Relaxed structures from a DFT study of Pd on Si's site in Si2CN4 (Aea2)

They can include metastable forms and reference structures, such as a clean host or a free molecule. Learned potentials proposed many of the starting structures, and made any amorphous part.

A periodic cell (C12N48PdSi23, charge -2), relaxed in r2SCAN:
84
Lattice="10.9346 0 0 5.4673 -6.963 -7.2743 5.4673 6.963 -7.2743" pbc="T T T"
C 16.356 0.038 -14.35
C 10.861 -0.152 -13.694
N 10.814 0.94 -13.175
N 13.744 -1.168 -11.994
N 19.394 -1.179 -11.9
C 19.105 -0.008 -11.899
C 13.648 0.025 -11.818
N 18.775 1.148 -11.833
N 13.55 1.206 -11.582
Si 7.683 -4.126 -9.735
Si 13.177 -4.116 -9.723
Si 10.434 -2.814 -9.732
Si 15.882 -2.779 -9.714
Si 11.504 2.848 -9.743
Si 16.954 2.864 -9.723
Si 8.756 4.126 -9.715
Si 14.231 4.162 -9.72
N 10.778 -1.168 -9.528
N 16.113 -1.108 -9.512
C 10.951 0.026 -9.521
C 16.346 0.069 -9.498
N 11.114 1.22 -9.445
N 16.555 1.256 -9.428
N 17.127 -3.717 -9.099
N 11.661 -3.765 -8.978
N 8.942 -3.209 -8.983
N 14.365 -3.145 -8.982
N 7.54 3.16 -8.961
N 13.016 3.188 -8.966
N 10.279 3.8 -8.968
N 15.754 3.841 -8.963
Pd 5.848 -4.715 -7.408
Si 11.492 -4.105 -7.296
Si 8.734 -2.923 -7.284
Si 14.203 -2.767 -7.289
Si 7.703 2.753 -7.299
Si 13.158 2.834 -7.29
Si 15.932 4.14 -7.275
Si 10.412 4.162 -7.299
N 13.499 -1.19 -7.219
N 11.039 -5.729 -7.07
N 8.269 -1.282 -7.05
C 8.198 -0.08 -7.088
C 13.515 0.01 -7.125
N 8.131 1.132 -7.072
N 13.509 1.215 -6.977
N 10.731 5.804 -7.026
N 5.473 5.701 -6.946
N 13.013 -3.821 -6.551
N 10.326 -3.075 -6.564
N 6.175 3.071 -6.556
N 8.903 3.759 -6.556
N 14.394 3.789 -6.559
N 7.739 -4.032 -6.538
N 15.662 -2.901 -6.532
N 11.648 3.231 -6.543
Si 7.701 -4.173 -4.879
Si 13.149 -4.154 -4.871
Si 4.937 -2.805 -4.897
Si 10.42 -2.766 -4.875
Si 6.039 2.783 -4.865
Si 11.484 2.888 -4.859
Si 14.251 4.148 -4.889
Si 8.737 4.182 -4.893
N 10.757 -1.126 -4.579
C 10.916 0.068 -4.629
N 11.06 1.265 -4.616
C 5.46 -0.01 -4.492
N 5.716 1.173 -4.515
N 5.199 -1.177 -4.386
N 13.03 3.191 -4.157
N 10.263 3.882 -4.151
N 6.204 -3.715 -4.12
N 11.648 -3.717 -4.118
N 3.452 -3.26 -4.087
N 8.92 -3.149 -4.117
N 7.553 3.182 -4.131
N 4.824 3.774 -4.136
C 2.729 -0.016 -2.256
N 2.556 1.175 -2.274
N 2.885 -1.214 -2.188
N 8.348 -1.181 -2.156
C 8.222 0.017 -2.201
N 8.089 1.215 -2.182

A periodic cell (C12N48PdSi23, charge -2, atomic moments summing to 1.7 μB), relaxed in r2SCAN:
84
Lattice="10.9346 0 0 5.4673 -6.963 -7.2743 5.4673 6.963 -7.2743" pbc="T T T"
C 16.366 0.042 -14.356
C 10.809 -0.195 -13.685
N 10.705 0.856 -13.1
N 13.743 -1.154 -11.959
N 19.368 -1.188 -11.895
C 19.091 -0.014 -11.899
C 13.647 0.044 -11.829
N 18.764 1.143 -11.834
N 13.556 1.232 -11.634
Si 7.678 -4.141 -9.754
Si 13.174 -4.11 -9.725
Si 10.424 -2.811 -9.735
Si 15.905 -2.818 -9.72
Si 11.496 2.85 -9.729
Si 16.945 2.838 -9.729
Si 8.742 4.122 -9.717
Si 14.233 4.167 -9.709
N 10.78 -1.168 -9.521
N 16.186 -1.154 -9.473
C 10.952 0.026 -9.52
C 16.374 0.031 -9.492
N 16.545 1.227 -9.451
N 11.12 1.219 -9.445
N 17.105 -3.812 -9.15
N 11.656 -3.756 -8.979
N 8.924 -3.197 -8.992
N 14.371 -3.147 -8.981
N 7.531 3.149 -8.968
N 13.009 3.198 -8.965
N 10.264 3.798 -8.965
N 15.747 3.811 -8.967
Pd 5.824 -4.688 -7.282
Si 11.488 -4.1 -7.299
Si 8.729 -2.888 -7.298
Si 14.221 -2.781 -7.292
Si 7.698 2.774 -7.299
Si 13.151 2.841 -7.291
Si 15.931 4.137 -7.284
Si 10.405 4.169 -7.299
N 13.584 -1.192 -7.154
N 11.047 -5.725 -7.069
N 8.313 -1.24 -7.078
C 8.229 -0.041 -7.091
C 13.553 0.01 -7.103
N 8.156 1.168 -7.048
N 13.497 1.215 -6.997
N 5.489 5.693 -7.005
N 10.745 5.809 -7.041
N 13.015 -3.815 -6.555
N 10.31 -3.087 -6.563
N 6.17 3.068 -6.557
N 8.888 3.794 -6.562
N 14.391 3.791 -6.567
N 7.686 -3.929 -6.517
N 15.692 -2.95 -6.524
N 11.639 3.23 -6.548
Si 13.142 -4.161 -4.875
Si 7.699 -4.133 -4.866
Si 4.938 -2.806 -4.877
Si 10.42 -2.765 -4.875
Si 6.039 2.791 -4.867
Si 11.481 2.889 -4.862
Si 14.249 4.145 -4.897
Si 8.735 4.199 -4.893
N 10.776 -1.13 -4.597
C 10.92 0.067 -4.641
N 11.052 1.265 -4.628
C 5.451 -0.003 -4.506
N 5.718 1.176 -4.525
N 5.18 -1.17 -4.407
N 13.039 3.172 -4.181
N 10.261 3.892 -4.164
N 6.2 -3.706 -4.102
N 11.641 -3.728 -4.123
N 3.443 -3.258 -4.093
N 8.92 -3.129 -4.107
N 7.551 3.193 -4.133
N 4.822 3.779 -4.14
C 2.755 -0.02 -2.262
N 2.645 1.178 -2.285
N 2.866 -1.222 -2.189
C 8.224 0.023 -2.192
N 8.066 1.217 -2.188
N 8.371 -1.173 -2.137

A periodic cell (C12N48PdSi23), relaxed in r2SCAN with forces of up to 0.18 eV/Å left:
84
Lattice="10.9346 0 0 5.4673 -6.963 -7.2743 5.4673 6.963 -7.2743" pbc="T T T"
C 16.38 0.004 -14.316
C 10.892 -0.131 -13.817
N 10.967 0.986 -13.323
N 13.678 -1.22 -11.966
N 19.312 -1.201 -11.881
C 13.648 -0.019 -11.863
C 19.116 -0.006 -11.89
N 18.901 1.18 -11.843
N 13.612 1.178 -11.702
Si 15.839 -2.669 -9.752
Si 13.173 -4.17 -9.73
Si 7.63 -4.082 -9.716
Si 10.449 -2.832 -9.745
Si 11.467 2.815 -9.704
Si 16.959 2.899 -9.732
Si 14.188 4.134 -9.716
Si 8.763 4.229 -9.733
N 15.877 -0.99 -9.585
N 10.772 -1.194 -9.466
C 10.908 0.006 -9.475
C 16.289 0.139 -9.521
N 11.027 1.206 -9.413
N 16.675 1.275 -9.402
N 17.163 -3.435 -9.05
N 11.663 -3.792 -8.982
N 8.959 -3.26 -8.999
N 14.38 -3.199 -8.976
N 12.997 3.132 -8.96
N 7.526 3.3 -8.977
N 10.273 3.849 -8.978
N 15.718 3.825 -8.972
Pd 5.974 -4.557 -7.399
Si 11.476 -4.149 -7.306
Si 14.228 -2.852 -7.301
Si 8.733 -2.843 -7.344
Si 7.69 2.808 -7.334
Si 13.14 2.783 -7.283
Si 10.416 4.149 -7.287
Si 15.885 4.102 -7.285
C 8.189 -0.028 -7.172
N 8.091 1.173 -7.169
N 11.054 -5.762 -7.05
N 8.283 -1.232 -7.126
N 13.836 -1.233 -7.006
C 13.677 -0.038 -7.036
N 13.503 1.156 -7.006
N 5.336 5.71 -6.988
N 10.758 5.773 -6.974
N 12.994 -3.814 -6.555
N 10.257 -3.153 -6.566
N 6.172 3.11 -6.565
N 8.899 3.76 -6.561
N 7.66 -3.926 -6.537
N 15.731 -3.181 -6.543
N 11.628 3.169 -6.542
N 14.369 3.747 -6.548
Si 13.152 -4.137 -4.868
Si 4.984 -2.863 -4.879
Si 10.395 -2.787 -4.884
Si 6.026 2.775 -4.881
Si 11.459 2.849 -4.854
Si 8.722 4.146 -4.898
Si 14.227 4.133 -4.878
Si 7.695 -4.201 -4.834
N 10.722 -1.145 -4.657
N 5.346 -1.23 -4.611
C 5.496 -0.036 -4.628
C 10.869 0.051 -4.637
N 5.633 1.163 -4.578
N 11.004 1.248 -4.554
N 10.258 3.883 -4.155
N 6.19 -3.798 -4.096
N 11.64 -3.719 -4.133
N 3.446 -3.163 -4.119
N 8.898 -3.173 -4.119
N 7.549 3.128 -4.137
N 13.025 3.121 -4.143
N 4.822 3.781 -4.149
N 8.261 -1.225 -2.174
N 2.945 -1.051 -2.241
C 8.185 -0.022 -2.192
C 2.542 0.073 -2.093
N 8.104 1.181 -2.141
N 2.109 1.213 -1.908

A periodic cell (C12N48PdSi23, atomic moments summing to 1.6 μB), relaxed in r2SCAN with forces of up to 0.12 eV/Å left:
84
Lattice="10.9346 0 0 5.4673 -6.963 -7.2743 5.4673 6.963 -7.2743" pbc="T T T"
C 16.358 0.03 -14.326
C 10.856 -0.149 -13.859
N 10.757 1.01 -13.48
N 13.691 -1.213 -11.954
N 19.323 -1.197 -11.893
C 19.11 -0.007 -11.888
C 13.645 -0.013 -11.829
N 18.876 1.173 -11.822
N 13.579 1.179 -11.641
Si 13.166 -4.158 -9.726
Si 7.678 -4.126 -9.729
Si 10.445 -2.813 -9.737
Si 15.827 -2.689 -9.748
Si 11.495 2.829 -9.723
Si 16.984 2.895 -9.732
Si 14.226 4.15 -9.705
Si 8.783 4.182 -9.732
N 10.76 -1.176 -9.472
N 16.019 -1.046 -9.485
C 10.922 0.02 -9.483
C 16.352 0.111 -9.489
N 11.067 1.217 -9.428
N 16.664 1.269 -9.431
N 17.14 -3.55 -9.058
N 11.659 -3.774 -8.978
N 8.948 -3.242 -8.987
N 14.367 -3.176 -8.983
N 13.017 3.158 -8.964
N 7.552 3.251 -8.966
N 10.294 3.835 -8.975
N 15.753 3.822 -8.958
Pd 5.921 -4.523 -7.406
Si 11.487 -4.13 -7.297
Si 8.764 -2.871 -7.301
Si 14.2 -2.815 -7.301
Si 7.715 2.774 -7.318
Si 13.149 2.809 -7.287
Si 15.917 4.066 -7.273
Si 10.421 4.166 -7.291
N 8.261 -1.264 -7.093
N 13.687 -1.217 -7.07
C 8.201 -0.058 -7.138
C 13.603 -0.015 -7.062
N 8.134 1.148 -7.135
N 11.019 -5.734 -7.048
N 13.497 1.185 -6.991
N 10.745 5.797 -6.995
N 5.46 5.658 -6.931
N 13.015 -3.835 -6.557
N 10.319 -3.09 -6.562
N 15.703 -3.067 -6.553
N 6.185 3.061 -6.554
N 8.908 3.758 -6.557
N 14.389 3.762 -6.55
N 7.757 -3.989 -6.52
N 11.646 3.21 -6.54
Si 13.164 -4.145 -4.87
Si 4.985 -2.844 -4.883
Si 10.427 -2.762 -4.874
Si 6.031 2.77 -4.862
Si 11.472 2.87 -4.861
Si 14.241 4.143 -4.881
Si 8.725 4.154 -4.896
Si 7.738 -4.187 -4.838
N 5.329 -1.215 -4.558
N 10.754 -1.125 -4.589
C 5.482 -0.024 -4.575
C 10.889 0.072 -4.617
N 11.007 1.273 -4.574
N 5.617 1.176 -4.514
N 10.265 3.894 -4.15
N 6.211 -3.785 -4.121
N 11.663 -3.706 -4.126
N 3.466 -3.201 -4.115
N 8.933 -3.161 -4.102
N 7.555 3.132 -4.135
N 13.032 3.146 -4.141
N 4.829 3.791 -4.142
N 2.965 -1.116 -2.248
C 2.611 0.029 -2.163
C 8.212 -0.006 -2.172
N 8.341 -1.203 -2.133
N 8.084 1.192 -2.14
N 2.223 1.18 -2.023

A periodic cell (C12N48PdSi23, charge +2), relaxed in r2SCAN with forces of up to 0.17 eV/Å left:
84
Lattice="10.9346 0 0 5.4673 -6.963 -7.2743 5.4673 6.963 -7.2743" pbc="T T T"
C 16.373 0.03 -14.313
C 10.91 -0.164 -13.94
N 13.677 -1.232 -11.887
N 19.252 -1.196 -11.917
C 19.121 0.008 -11.911
N 18.984 1.206 -11.853
C 13.642 -0.028 -11.84
N 13.594 1.174 -11.733
Si 15.803 -2.701 -9.763
Si 13.127 -4.192 -9.728
Si 7.666 -4.126 -9.733
Si 10.428 -2.781 -9.745
Si 11.472 2.843 -9.695
Si 16.999 2.853 -9.741
Si 14.232 4.131 -9.694
Si 8.762 4.222 -9.727
C 16.383 0.065 -9.489
N 16.804 1.188 -9.468
N 10.672 -1.148 -9.418
N 15.948 -1.062 -9.442
C 10.888 0.041 -9.436
N 11.089 1.227 -9.378
N 17.149 -3.494 -9.051
N 11.644 -3.73 -8.97
N 14.382 -3.268 -8.973
N 8.934 -3.246 -8.991
N 12.992 3.189 -8.957
N 7.54 3.279 -8.969
N 15.732 3.704 -8.961
N 10.271 3.866 -8.974
Pd 5.998 -4.486 -7.389
Si 11.472 -4.13 -7.297
Si 8.743 -2.818 -7.326
Si 14.212 -2.84 -7.31
Si 7.71 2.802 -7.318
Si 13.124 2.806 -7.288
Si 15.894 4.018 -7.293
Si 10.412 4.177 -7.281
C 8.191 -0.027 -7.152
N 8.141 1.176 -7.151
N 8.228 -1.237 -7.113
N 13.869 -1.212 -7.075
C 13.666 -0.021 -7.075
N 11.057 -5.736 -7.047
N 13.452 1.163 -7.031
N 5.397 5.658 -7.039
N 10.742 5.801 -6.971
N 10.255 -3.138 -6.551
N 8.894 3.783 -6.552
N 7.699 -3.935 -6.518
N 12.989 -3.78 -6.548
N 15.727 -3.157 -6.539
N 6.182 3.08 -6.547
N 11.624 3.196 -6.536
N 14.378 3.735 -6.544
N 5.411 -5.967 -6.25
Si 13.166 -4.124 -4.865
Si 4.994 -2.83 -4.855
Si 10.407 -2.783 -4.863
Si 6.005 2.779 -4.859
Si 11.456 2.845 -4.861
Si 8.708 4.136 -4.886
Si 14.219 4.15 -4.881
Si 7.709 -4.188 -4.804
N 5.406 -1.215 -4.61
N 10.766 -1.151 -4.633
C 5.474 -0.012 -4.609
C 10.898 0.046 -4.621
N 5.53 1.192 -4.54
N 11.022 1.245 -4.537
N 10.252 3.873 -4.15
N 6.182 -3.808 -4.103
N 11.645 -3.743 -4.134
N 8.904 -3.158 -4.1
N 3.449 -3.131 -4.122
N 7.538 3.109 -4.129
N 13.02 3.128 -4.137
N 4.817 3.828 -4.147
N 2.921 -1.062 -2.214
N 8.515 -1.193 -2.077
C 8.217 -0.027 -2.137
C 2.533 0.06 -2.068
N 7.929 1.144 -2.117
N 2.124 1.213 -1.878

A periodic cell (C12N48PdSi23, charge -4), relaxed in r2SCAN with forces of up to 0.11 eV/Å left:
84
Lattice="10.9346 0 0 5.4673 -6.963 -7.2743 5.4673 6.963 -7.2743" pbc="T T T"
C 16.356 0.071 -14.337
C 10.649 -0.107 -14.119
N 13.52 -1.141 -11.978
N 19.49 -1.145 -11.899
C 19.177 0.017 -11.903
C 13.517 0.057 -11.821
N 18.825 1.167 -11.818
N 13.502 1.243 -11.589
N 15.656 -2.872 -11.512
N 16.78 -4.338 -9.92
Si 15.872 -2.921 -9.766
Si 7.626 -4.254 -9.688
Si 13.178 -4.112 -9.7
Si 10.429 -2.832 -9.719
Si 16.935 2.734 -9.715
Si 11.48 2.859 -9.684
Si 8.72 4.094 -9.668
Si 14.248 4.154 -9.645
N 10.794 -1.178 -9.512
C 16.512 -0.127 -9.468
C 10.964 0.015 -9.492
N 16.568 1.087 -9.486
N 16.462 -1.331 -9.392
N 11.128 1.211 -9.414
N 8.946 -3.229 -8.978
N 14.352 -3.116 -8.964
N 7.52 3.066 -8.959
N 11.666 -3.758 -8.946
N 12.976 3.241 -8.905
N 15.746 3.698 -8.934
N 10.241 3.769 -8.904
Pd 6.285 -4.233 -7.849
Si 11.511 -4.071 -7.256
Si 8.744 -2.899 -7.294
Si 14.239 -2.71 -7.265
N 13.461 -1.148 -7.266
Si 7.688 2.76 -7.277
Si 15.953 4.139 -7.267
Si 13.106 2.891 -7.204
Si 10.403 4.165 -7.228
N 8.367 -1.226 -7.11
C 8.262 -0.034 -7.073
C 13.478 0.05 -7.137
N 10.68 5.847 -7.084
N 11.089 -5.702 -6.994
N 8.174 1.173 -6.978
N 13.479 1.252 -6.975
N 5.57 5.66 -6.977
N 15.828 -5.926 -6.687
N 8.837 3.829 -6.57
N 14.407 3.814 -6.552
N 13.035 -3.763 -6.522
N 10.336 -3.056 -6.531
N 15.678 -2.733 -6.476
N 6.164 3.036 -6.534
N 7.731 -3.867 -6.426
N 11.636 3.3 -6.425
Si 13.152 -4.143 -4.855
N 10.973 1.245 -4.896
Si 14.289 4.158 -4.879
Si 8.66 4.252 -4.913
Si 7.679 -4.104 -4.813
Si 4.921 -2.761 -4.849
Si 10.422 -2.756 -4.831
Si 6.05 2.774 -4.845
C 10.889 0.063 -4.698
Si 11.454 2.904 -4.6
N 10.798 -1.137 -4.492
N 5.725 1.157 -4.52
C 5.466 -0.015 -4.387
N 5.219 -1.177 -4.183
N 11.623 -3.781 -4.102
N 6.161 -3.726 -4.07
N 3.436 -3.246 -4.05
N 7.561 3.173 -4.114
N 13.109 3.22 -4.142
N 4.863 3.78 -4.124
N 8.915 -3.119 -4.048
N 2.878 1.108 -2.517
C 2.831 -0.077 -2.323
N 8.03 1.198 -2.194
N 2.795 -1.275 -2.1
C 8.281 0.022 -2.132
N 8.503 -1.162 -2.03

A periodic cell (C12N48PdSi23, charge -3, atomic moments summing to 0.8 μB), relaxed in r2SCAN with forces of up to 0.13 eV/Å left:
84
Lattice="10.9346 0 0 5.4673 -6.963 -7.2743 5.4673 6.963 -7.2743" pbc="T T T"
C 16.378 0.055 -14.369
C 10.865 -0.185 -13.719
N 10.72 0.775 -12.994
N 19.358 -1.185 -11.899
N 13.793 -1.137 -11.931
C 19.097 -0.007 -11.915
N 18.766 1.15 -11.857
C 13.645 0.06 -11.816
N 13.515 1.244 -11.628
Si 7.693 -4.206 -9.766
Si 13.183 -4.089 -9.714
Si 15.945 -2.9 -9.686
Si 10.406 -2.804 -9.729
Si 16.929 2.784 -9.727
Si 11.479 2.871 -9.745
Si 8.711 4.101 -9.697
Si 14.234 4.167 -9.717
N 16.354 -1.245 -9.454
N 10.708 -1.147 -9.53
C 10.924 0.041 -9.531
C 16.44 -0.047 -9.493
N 11.13 1.228 -9.455
N 16.521 1.163 -9.481
N 17.098 -3.979 -9.178
N 11.662 -3.724 -8.975
N 8.914 -3.226 -8.992
N 14.389 -3.142 -8.969
N 7.516 3.094 -8.956
N 12.987 3.233 -8.969
N 10.24 3.788 -8.953
N 15.735 3.761 -8.967
Pd 5.864 -4.969 -7.356
Si 11.503 -4.076 -7.294
Si 8.712 -2.921 -7.294
Si 14.215 -2.697 -7.283
N 13.385 -1.158 -7.347
Si 7.694 2.76 -7.277
Si 13.147 2.862 -7.299
Si 10.395 4.176 -7.295
Si 15.939 4.153 -7.292
C 13.449 0.035 -7.202
N 11.092 -5.717 -7.082
N 8.337 -1.248 -7.091
C 8.238 -0.052 -7.074
N 5.515 5.699 -7.071
N 10.73 5.823 -7.057
N 8.159 1.159 -7.001
N 13.495 1.235 -7.013
N 10.307 -3.092 -6.561
N 14.392 3.804 -6.573
N 7.664 -3.94 -6.531
N 13.022 -3.773 -6.547
N 15.642 -2.653 -6.487
N 6.165 3.069 -6.547
N 11.637 3.251 -6.544
N 8.883 3.798 -6.548
Si 7.653 -4.121 -4.893
Si 13.145 -4.148 -4.876
Si 10.409 -2.785 -4.87
Si 4.904 -2.721 -4.868
Si 6.039 2.799 -4.857
Si 11.488 2.88 -4.861
Si 8.746 4.208 -4.873
Si 14.247 4.151 -4.902
C 10.934 0.045 -4.656
N 11.071 1.242 -4.685
N 10.787 -1.151 -4.58
N 5.739 1.181 -4.529
C 5.447 0.016 -4.388
N 5.168 -1.137 -4.178
N 13.044 3.172 -4.187
N 11.627 -3.759 -4.119
N 6.169 -3.673 -4.113
N 3.425 -3.25 -4.071
N 8.901 -3.128 -4.115
N 7.549 3.214 -4.122
N 4.818 3.785 -4.135
N 10.264 3.861 -4.147
N 2.799 1.137 -2.429
C 2.785 -0.058 -2.289
C 8.243 0.035 -2.195
N 8.038 1.223 -2.199
N 2.788 -1.26 -2.119
N 8.434 -1.156 -2.137

A periodic cell (C12N48PdSi23, charge -1, atomic moments summing to 0.8 μB), relaxed in r2SCAN with forces of up to 0.20 eV/Å left:
84
Lattice="10.9346 0 0 5.4673 -6.963 -7.2743 5.4673 6.963 -7.2743" pbc="T T T"
C 16.356 0.023 -14.325
C 10.898 -0.151 -13.773
N 10.982 0.951 -13.271
N 13.656 -1.21 -11.96
N 19.313 -1.207 -11.891
C 19.115 -0.013 -11.896
C 13.64 -0.007 -11.835
N 18.89 1.17 -11.84
N 13.617 1.185 -11.646
Si 13.167 -4.159 -9.731
Si 7.622 -4.077 -9.709
Si 10.436 -2.83 -9.74
Si 15.829 -2.684 -9.747
Si 11.479 2.824 -9.719
Si 16.967 2.895 -9.731
Si 14.207 4.137 -9.715
Si 8.768 4.215 -9.736
N 15.889 -0.997 -9.584
N 10.779 -1.189 -9.489
C 10.916 0.011 -9.492
C 16.3 0.131 -9.521
N 11.039 1.211 -9.425
N 16.692 1.267 -9.404
N 17.129 -3.484 -9.065
N 11.653 -3.793 -8.986
N 8.949 -3.247 -8.988
N 14.352 -3.17 -8.988
N 13.002 3.146 -8.961
N 7.533 3.286 -8.97
N 10.278 3.841 -8.976
N 15.729 3.817 -8.964
Pd 5.913 -4.617 -7.431
Si 11.476 -4.129 -7.302
Si 8.745 -2.874 -7.306
Si 14.219 -2.848 -7.298
Si 7.692 2.796 -7.326
Si 13.131 2.79 -7.284
Si 15.892 4.11 -7.277
Si 10.409 4.159 -7.289
C 8.211 -0.036 -7.158
N 8.117 1.171 -7.151
N 11.022 -5.743 -7.057
N 8.308 -1.237 -7.118
C 13.613 -0.038 -7.05
N 13.751 -1.233 -7.033
N 13.456 1.16 -7.003
N 5.366 5.695 -6.985
N 10.742 5.789 -6.986
N 12.998 -3.836 -6.558
N 10.31 -3.095 -6.566
N 6.165 3.085 -6.567
N 14.369 3.739 -6.551
N 8.891 3.771 -6.563
N 7.717 -3.946 -6.519
N 15.693 -3.166 -6.55
N 11.625 3.193 -6.538
Si 7.715 -4.192 -4.859
Si 13.162 -4.144 -4.871
Si 4.981 -2.875 -4.908
Si 10.41 -2.772 -4.879
Si 6.019 2.766 -4.881
Si 14.228 4.127 -4.884
Si 8.707 4.162 -4.9
Si 11.454 2.872 -4.849
N 5.333 -1.231 -4.615
N 10.733 -1.129 -4.608
C 5.482 -0.04 -4.622
C 10.873 0.068 -4.617
N 5.619 1.162 -4.556
N 10.995 1.268 -4.559
N 10.243 3.901 -4.162
N 6.205 -3.78 -4.104
N 11.653 -3.714 -4.131
N 3.457 -3.19 -4.113
N 8.918 -3.168 -4.11
N 7.541 3.126 -4.141
N 13.02 3.137 -4.144
N 4.818 3.776 -4.145
N 2.97 -1.074 -2.267
N 8.286 -1.216 -2.167
C 8.196 -0.015 -2.19
C 2.583 0.062 -2.149
N 8.099 1.187 -2.149
N 2.168 1.202 -1.986

A periodic cell (C12N48PdSi23, charge +1, atomic moments summing to 0.8 μB), relaxed in r2SCAN with forces of up to 0.12 eV/Å left:
84
Lattice="10.9346 0 0 5.4673 -6.963 -7.2743 5.4673 6.963 -7.2743" pbc="T T T"
C 16.375 0.014 -14.315
C 10.865 -0.137 -13.889
N 10.836 1.022 -13.474
N 13.679 -1.227 -11.94
N 19.275 -1.206 -11.898
C 13.642 -0.025 -11.857
C 19.107 -0.007 -11.898
N 18.926 1.184 -11.842
N 13.591 1.174 -11.714
Si 15.813 -2.675 -9.767
Si 13.156 -4.179 -9.733
Si 7.67 -4.125 -9.739
Si 10.444 -2.805 -9.748
Si 11.467 2.824 -9.706
Si 16.977 2.891 -9.739
Si 14.202 4.135 -9.706
Si 8.768 4.218 -9.735
N 15.968 -1.032 -9.51
C 10.891 0.023 -9.465
C 16.35 0.111 -9.495
N 10.745 -1.175 -9.45
N 11.02 1.222 -9.41
N 16.71 1.254 -9.418
N 17.156 -3.484 -9.051
N 11.655 -3.769 -8.982
N 8.94 -3.245 -9
N 14.384 -3.22 -8.977
N 12.998 3.14 -8.966
N 7.535 3.287 -8.976
N 15.73 3.795 -8.969
N 10.279 3.865 -8.981
Pd 5.981 -4.508 -7.397
Si 11.479 -4.146 -7.307
Si 8.748 -2.83 -7.334
Si 14.219 -2.842 -7.304
Si 7.704 2.801 -7.331
Si 13.129 2.788 -7.29
Si 15.886 4.052 -7.286
Si 10.415 4.163 -7.288
C 8.188 -0.032 -7.161
N 8.108 1.17 -7.158
N 11.046 -5.751 -7.057
N 8.258 -1.239 -7.118
N 13.834 -1.225 -7.036
C 13.663 -0.031 -7.048
N 13.473 1.158 -7.007
N 5.36 5.68 -6.972
N 10.752 5.784 -6.965
N 12.998 -3.81 -6.557
N 10.263 -3.146 -6.561
N 6.18 3.096 -6.561
N 14.37 3.74 -6.551
N 8.899 3.766 -6.56
N 7.693 -3.94 -6.533
N 15.741 -3.127 -6.549
N 11.625 3.18 -6.544
Si 13.16 -4.139 -4.87
Si 4.989 -2.842 -4.867
Si 10.403 -2.783 -4.876
Si 6.016 2.778 -4.873
Si 11.457 2.842 -4.866
Si 8.715 4.14 -4.898
Si 14.222 4.139 -4.884
Si 7.708 -4.194 -4.82
N 5.367 -1.221 -4.588
N 10.742 -1.146 -4.65
C 5.484 -0.023 -4.609
C 10.877 0.051 -4.632
N 5.584 1.18 -4.559
N 11.001 1.249 -4.545
N 4.818 3.803 -4.151
N 10.258 3.878 -4.154
N 6.189 -3.805 -4.108
N 11.646 -3.726 -4.136
N 3.45 -3.158 -4.123
N 8.905 -3.168 -4.11
N 7.543 3.121 -4.138
N 13.025 3.115 -4.147
N 2.928 -1.064 -2.244
C 8.191 -0.023 -2.169
N 8.328 -1.219 -2.132
C 2.535 0.058 -2.097
N 8.059 1.175 -2.133
N 2.114 1.205 -1.907

A periodic cell (C12N48PdSi23, charge +2), relaxed in r2SCAN:
84
Lattice="10.9346 0 0 5.4673 -6.963 -7.2743 5.4673 6.963 -7.2743" pbc="T T T"
C 16.391 0.015 -14.309
C 10.785 -0.135 -14.015
N 13.715 -1.241 -11.863
N 19.282 -1.193 -11.889
C 13.652 -0.037 -11.853
C 19.126 0.006 -11.888
N 13.576 1.165 -11.78
N 18.968 1.201 -11.833
Si 15.825 -2.706 -9.759
Si 13.158 -4.196 -9.724
Si 7.698 -4.14 -9.737
Si 10.456 -2.798 -9.742
Si 11.483 2.823 -9.695
Si 17.002 2.864 -9.734
Si 14.229 4.122 -9.695
Si 8.779 4.207 -9.716
C 16.402 0.068 -9.482
N 16.783 1.204 -9.457
N 10.719 -1.17 -9.42
N 16.003 -1.072 -9.44
C 10.908 0.023 -9.438
N 11.081 1.213 -9.385
N 11.668 -3.752 -8.97
N 17.181 -3.501 -9.046
N 8.959 -3.259 -8.989
N 14.402 -3.253 -8.967
N 13.006 3.158 -8.957
N 7.548 3.272 -8.963
N 15.741 3.732 -8.958
N 10.288 3.847 -8.967
Pd 5.953 -4.432 -7.368
Si 11.494 -4.145 -7.298
Si 8.762 -2.829 -7.329
Si 14.203 -2.815 -7.312
Si 7.72 2.793 -7.314
Si 13.14 2.813 -7.28
Si 15.906 4.021 -7.285
Si 10.42 4.166 -7.276
C 8.205 -0.037 -7.154
N 11.098 -5.755 -7.053
N 8.252 -1.246 -7.129
N 13.808 -1.203 -7.092
C 13.66 -0.005 -7.062
N 8.146 1.166 -7.142
N 13.497 1.184 -6.985
N 5.418 5.663 -6.998
N 10.737 5.791 -6.957
N 10.268 -3.162 -6.55
N 7.683 -3.923 -6.53
N 13.008 -3.786 -6.543
N 15.737 -3.057 -6.534
N 6.193 3.076 -6.547
N 11.639 3.195 -6.534
N 8.905 3.771 -6.546
N 14.385 3.761 -6.542
N 5.14 -5.915 -6.433
Si 13.173 -4.127 -4.862
Si 10.412 -2.794 -4.864
Si 6.025 2.78 -4.858
Si 11.476 2.836 -4.861
Si 8.729 4.128 -4.88
Si 14.239 4.153 -4.874
Si 7.713 -4.189 -4.815
Si 4.997 -2.816 -4.829
N 10.748 -1.158 -4.642
C 5.484 -0.011 -4.57
C 10.91 0.036 -4.628
N 5.396 -1.213 -4.525
N 5.557 1.191 -4.543
N 11.065 1.23 -4.547
N 6.185 -3.82 -4.108
N 11.656 -3.739 -4.128
N 8.912 -3.177 -4.1
N 3.456 -3.148 -4.111
N 7.556 3.105 -4.126
N 13.036 3.135 -4.136
N 4.836 3.821 -4.144
N 10.27 3.854 -4.141
N 2.961 -1.082 -2.208
N 8.44 -1.218 -2.094
C 2.573 0.045 -2.096
C 8.226 -0.034 -2.146
N 8.018 1.153 -2.12
N 2.167 1.197 -1.93
